First-principles data

compound	symmetry	system	method	remark	highest zone-center phonon [cm⁻¹]	experiment
NaNO2	C2	-	GAM	without LO-TO splitting	1393	NaNO2 (Imm2): highest zone-centre phonon 1327 cm⁻¹ (powder, Raman)
Te₄AsP₃Se₂	Cm, no. 8	-	r2SCAN+D3(BJ)	without LO-TO splitting	310	-
Bi₂CdSr₂	Cmc2₁, no. 36	using the Sr₂MgBi₂ cell parameters	PET-OMat-S (machine-learned potential)	without LO-TO splitting	132	-
Sn₂CdPb₃Te₆	Amm2, no. 38	-	PET-OMAD-S (machine-learned potential)	without LO-TO splitting	113	-
Na₆K₃As₂P	Immm, no. 71	-	PBEsol	without LO-TO splitting	205	-
NiSi	P4/nmm, no. 129	using the PdSi cell parameters	PBEsol	without LO-TO splitting	281	NiSi (Pnma): highest zone-centre phonon 398 cm⁻¹ (film, Raman scattering at room temperature)
Mo₅V₃	P4/mmm, no. 123	-	PET-OMat-S (machine-learned potential)	without LO-TO splitting	294	-
Cu₃K₃P₂	R3̄m, no. 166	P = 1 GPa	HSE06	without LO-TO splitting	371	-
ZnCa₄O₅	I4, no. 79	-	rigid-ion Morse (force field)	without LO-TO splitting	563	-
ZnBaO₂	P3₁21, no. 152	ε = -3% along [11̄00], all other strain components zero	PBEsol	without LO-TO splitting	649	-
BaS₂O₆	R3, no. 146	-	r2SCAN+D3(BJ)	without LO-TO splitting	1232	-
GaAg₂Rh	P4/mmm, no. 123	-	PET-MAD-S 1.6 (machine-learned potential)	without LO-TO splitting	213	-
Ca2CdIBr5	Cm	+2.4% uniaxial strain along [010], other dimensions held	HSE06+D3(BJ)	without LO-TO splitting	236	-
GaGeP	P3m1, no. 156	-	PET-MAD-S 1.6 (machine-learned potential)	without LO-TO splitting	376	-
AlIn₃ScN₅	R3m, no. 160	-	r2SCAN	without LO-TO splitting	746	-
CuRbCs₄O₂Te	P4/mmm, no. 123	+2.25% shear, axes [110] and [001]	PBEsol	without LO-TO splitting	608	-